First-principles data

Q: What does r²SCAN give for the (10-1) surface of Y3SnSe2 (C2/c) (remark: on (10−1), N next to Y, H to Sn and Y)?
A: The barrier to splitting adsorbed NH3 in r2SCAN is 1.24 eV, the barrier to splitting gaseous NH3 in r2SCAN is 0.19 eV, the energy of NH3's fragments side by side in r2SCAN is -0.35 eV and the transition-state energy for splitting NH3 in r2SCAN is 0.195 eV.

Task: estimate the r2SCAN+rVV10 result for Heusler LiIrGa2.
Answer: bulk modulus 147 GPa

Q: What does r²SCAN give for Ca3PtN (Pnma)?
A: The bulk modulus is 65 GPa.

Task: estimate the r2SCAN+rVV10 result for the (10-1) surface of ScHf3S6 (C2/m).
Answer: surface energy 0.78 J/m²

Q: What does r2SCAN+rVV10 give for GaAlSe3 (Cc)?
A: The formation energy is -0.84 eV per atom.

Q: What does r2SCAN+rVV10 give for rock-salt LaAs (Fm-3m)?
A: The surface energy of the lowest termination of the easiest face is 0.77 J/m² and the work function of the lowest termination of the easiest face is 3.85 eV.

Task: estimate the r²SCAN result for In2Ti2O7 (Fd-3m).
Answer: bulk modulus 206 GPa

Q: What does r²SCAN give for BiGaTeO6 (P312)?
A: The formation energy is -1.50 eV per atom.

Q: What does r²SCAN give for PdCu5 (Cmmm)?
A: The elongation of the equilibrium shape is 1, the flatness of the equilibrium shape is 1.01, the mean surface energy of the equilibrium shape is 1.624 J/m², the formation energy of a 5 nm particle is 0.091 eV per atom and the sphericity of the equilibrium shape is 0.94.

Q: What does GGA-PBEsol give for Cr3B2 (P4/mbm)?
A: The volume is 8.7 Å³ per atom.

Task: estimate the r²SCAN result for AlB2-type BaGa2 (P6/mmm).
Answer: net magnetic moment 0.00 μB per atom

Q: What does r²SCAN give for La2Mg3Ag9 (C222)?
A: The shear modulus is 26 GPa and the Young's modulus is 70 GPa.

Task: estimate the r²SCAN result for PtBe8Ge7As16 (I-4).
Answer: volume 19.8 Å³ per atom

Q: What does HSE give for Cu4CdZnSn2S8 (P-42m)?
A: The computed band gap is 1.24 eV.

Q: What does r²SCAN give for Mg4ZnSe5 (P21)?
A: The shear modulus is 19 GPa and the Young's modulus is 51 GPa.

Q: What does r2SCAN+rVV10 give for Zr3SnC (Pnma) (non-spin-polarized)?
A: The volume is 18.8 Å³ per atom.

Task: estimate the a learned potential, on slabs that it relaxed and DFT didn't result for cobalt manganite (I41/amd).
Answer: mean surface energy of the equilibrium shape, from slabs that a learned potential relaxed and DFT didn't 1.37 J/m², share of the equilibrium shape on its main form of face, from slabs that a learned potential relaxed and DFT didn't 49 %, flatness of the equilibrium shape, from slabs that a learned potential relaxed and DFT didn't 1.17, elongation of the equilibrium shape, from slabs that a learned potential relaxed and DFT didn't 1 and sphericity of the equilibrium shape, from slabs that a learned potential relaxed and DFT didn't 0.94

Experimentally, BaSnO3 (Pm-3m) has a band gap of 3.0 eV (perovskite, approximate).
Task: estimate the G0W0 with the Wannier-Mott model (from r2SCAN) result for cubic barium stannate (remark: estimated for the indirect exciton, with the direct one at 3.30 eV, and with the binding by the Wannier-Mott model).
Answer: computed optical gap by G0W0 and the Bethe-Salpeter equation 2.84 eV

Task: estimate the r²SCAN result for BaMgO2 (P3121).
Answer: density 4.74 g/cm³, energy above competing phases 56 meV/atom and cohesive energy 5.17 eV/atom

Q: What does HSE give for In12RuV3O28 (Imm2)?
A: The computed band gap is 2.36 eV.

Task: estimate the r2SCAN+U result for manganese(III) metaphosphate (Cc).
Answer: formation energy -2.34 eV per atom

Measurements on NaYbS2 (R-3m) find a saturation moment per atom of 0.4 μB (in a saturating field, in the basal plane, high-field magnetization).
Q: What does r2SCAN+rVV10 give for NaYbS2 (R-3m)?
A: The net magnetic moment is 0.00 μB per atom.

Q: What does optB86b-vdW give for Ta2S (Cmcm) (non-spin-polarized)?
A: The computed band gap is 0.00 eV.

Task: estimate the r2SCAN+rVV10 result for the Li2GeTe3(112) surface (Cmc21).
Answer: surface energy 0.37 J/m²